Calculated properties

hcp Ga (space group P63/mmc)
functional: DFT-PBEsol
mean atomic volume: 17.9 Å³ per atom
measured: Ga (Cmcm): volume = 18.68 Å³/atom (257 K, diffraction)

NiCoSe2 (space group R-3m)
functional: hybrid DFT (HSE06)
mean atomic volume: 19.2 Å³ per atom

AlCdIr2 (space group No. 123)
functional: HSE03
elastic tensor component C13: 158.1 GPa
elastic tensor component C33: 267.0 GPa
elastic tensor component C44: 119.2 GPa
Voigt-Reuss-Hill Poisson ratio ν_VRH: 0.293
vL (polycrystal): 4.782 km s⁻¹
polycrystalline transverse sound velocity: 2.586 km s⁻¹

BaMn2Pb2 (space group No. 69)
functional: optB88-vdW
magnetization M: 1.49 μB/atom

Co2InY2 (space group No. 71), on the lattice of Y2Ir2In
functional: DFT (r2SCAN)
average nearest-neighbor distance: 2.654 Å
mean bond length between the Co site and its 10 nearest neighbours: 2.971 Å

AlGa2P3 (space group No. 119), +3% biaxial strain in the (001) plane
functional: TASK
calculated E_gap: 2.02 eV

GaO3Y (space group No. 167)
functional: HISS
calculated E_gap: 7.25 eV

CsLiSe (space group No. 187)
functional: DFT-PBEsol
B0: 22 GPa